Computed values

At the DFT (PBEsol) level, PtPdCo$_{3}$Ni (R3m, rhombohedral) shows a mean atomic volume of 12.0 Å^3/atom.
At the HSE06 hybrid DFT level, lead(II) oxide (PbO) (I4/m, tetragonal) (+1.2% [100]/[001] shear strain) shows a computed E$_{g}$ (direct) of 2.385 eV. Experimentally, unstrained PbO (P4/nmm) has a smallest direct gap of 2.84 eV (300 K, optical absorption).
At the MACE-MPA-0 (machine-learned potential) level, ZnSiPAs (Cc, monoclinic) shows a bulk modulus B of 82 GPa.
At the r2SCAN+rVV10 level, BaPt$_{2}$Sn$_{2}$ (I4/mmm, tetragonal) shows an electronic DOS in a window of about ±0.2 eV centered on the Fermi energy of 0.533 states/eV per atom.
According to HSEsol, InAl$_{3}$P$_{3}$Bi (P3m1, trigonal) has a lowest ω$_{opt}$(Γ) (< 0 if imaginary) of 39.66 cm⁻¹.
According to HSE06 hybrid DFT, Y$_{2}$Ni$_{2}$Ga (Immm, orthorhombic) (under biaxial strain of +1.5% in the (001) plane) has an electronic DOS in a window of about ±0.2 eV centered on the Fermi energy of 0.463 states/eV per atom, an elastic strain energy of 4.594 meV/atom and an average in-plane stress (σ$_{xx}$ + σ$_{yy}$)/2 (tensile > 0) of 2.585 GPa.
According to HSEsol, Nb4Ir4Ga2BiSb (I-4) has a bulk modulus B of 204 GPa.
At the DFT (PBEsol) level, K$_{2}$AgSb (Cmcm, orthorhombic) (remark: without LO-TO splitting) shows an ω$_{max}$(Γ) of 197 cm⁻¹.